ordered MoSe0.25Te1.75 (space group P3m1) | rVV10 | calculated energy gap: 0.4 eV
MoSi2-type OsAl2, -0.8% (001) biaxial strain | HSE06+D3(BJ)+SOC (remark: doubtful: the step to a band edge, which was taken from another method's bands, may not hold here) | calculated energy gap: 1.2 eV
Pd6AlBBi (space group P-6), -2.4% uniaxial strain along [0001] | GGA-PBEsol | calculated energy gap: 0.0 eV
Y2Ti2O5S2 (space group I4/mmm), at 4 GPa | r²SCAN | calculated energy gap: 1.2 eV; vs experiment: Y2Ti2O5S2 (I4/mmm) at ambient pressure: band gap = 1.9 eV
Ba2Sn2O5Te (space group I422), at 2 GPa | GGA-PBEsol | calculated energy gap: 0.0 eV
Hf5NbC6 (space group C2/m), -1.2% (001) biaxial strain | GGA-PBE | calculated energy gap: 0.0 eV
1T-HfSe2 (space group P-3m1), at 3 GPa | B3LYP | calculated energy gap: 1.3 eV; vs experiment: HfSe2 (P-3m1) at ambient pressure: band gap = 1.1 eV
PbSeO3, ultrathin sheet, +1.5% in-plane biaxial strain | PBE0@PBE | calculated energy gap: 5.6 eV
Si2CO6 (space group C2) | PBE+rVV10L | calculated energy gap: 6.2 eV
Pb6S5Se (space group P-3m1), +2.4% (0001) biaxial strain | LAK | calculated energy gap: 0.9 eV
Al3P2As (space group P3m1), under uniaxial strain of -1% in the [0001] direction | GGA-PBEsol | calculated energy gap: 1.2 eV
ordered Si0.5Sn0.5 (space group P63mc), -0.5% (0001) biaxial strain | GGA-PBE | calculated energy gap: 0.2 eV
ordered Mg0.75Cd0.125Zn0.125O (space group P2/m), +1.5% (010) biaxial strain | r²SCAN | calculated energy gap: 3.2 eV
CuO (space group P42/mmc), -2% uniaxial strain along [110] | GGA-PBEsol | calculated energy gap: 0.0 eV
AuCuSn8 (space group C222), +1% (001) biaxial strain | GGA-PBE | calculated energy gap: 0.0 eV
wurtzite ZnSe (space group P63mc) | HSE06@PBE | calculated energy gap: 2.3 eV; vs experiment: band gap = 2.8 eV (wurtzite)
PdHfO3 (space group R-3), under uniaxial strain of +1% in the [0001] direction | r²SCAN | calculated energy gap: 0.0 eV
Sr3Mo2O9 (space group R-3c), at 1.5 GPa | DFT-LDA | calculated energy gap: 2.7 eV
GeSi5C5Sn (space group P3m1), +1% (0001) biaxial strain | PW91 | calculated energy gap: 0.0 eV
Li2O (space group Fm-3m), +2.4% (001) biaxial strain | PBE0@PBE | calculated energy gap: 7.1 eV; vs experiment: unstrained Li2O (Fm-3m): band gap = 8.0 eV
ZrTaTi2Si4 (space group Pmmm), -3.6% (100) biaxial strain | WC | calculated energy gap: 0.0 eV
hexagonal BaVS3 (space group P63/mmc) | vdW-DF-cx | calculated energy gap: 0.0 eV
SnC5 (space group P3m1) | rSCAN | calculated energy gap: 0.0 eV
CuMg4As3 (space group P-6m2), at 2 GPa | GGA-PBE | calculated energy gap: 0.0 eV
ordered W0.75Mo0.25Se2 (space group Pmm2), under uniaxial strain of +1.2% in the [010] direction | DFT-LDA | calculated energy gap: 0.8 eV
antifluorite Mg2Ge (space group Fm-3m) | r2SCAN+rVV10 | calculated energy gap: 0.4 eV; vs experiment: band gap = 0.55 eV (cubic)
AgBr (space group Fm-3m), in the AgCl lattice | WC | calculated energy gap: 0.5 eV; vs experiment: unstrained AgBr (Fm-3m): band gap = 2.5 eV (powder, UV-vis diffuse reflectance)
Hf3N4 (space group I-43d) | HSE06@PBE | calculated energy gap: 3.0 eV; vs experiment: Hf3N4 (cubic Th3P4 type, I-43d): band gap = 1.8 eV (nearly direct; spectroscopy combined with theory, soft X-ray spectroscopy)
Hf3Si3N8 (space group P-6), in the Ge3Si3N8 lattice | HSEsol | calculated energy gap: 2.2 eV
ordered Hg0.25Zn0.75S (space group P3m1), biaxially strained by +1.5% in the (0001) plane, cell otherwise fixed | HSE06@PBE | calculated energy gap: 1.7 eV
YLuO3 (space group P3m1), +3% biaxial strain in the (0001) plane | LAK | calculated energy gap: 4.7 eV
rutile HfO2 | HSE06@PBE | calculated energy gap: 5.8 eV; vs experiment: HfO2 (phase not stated): band gap = 6.0 eV (gate oxide)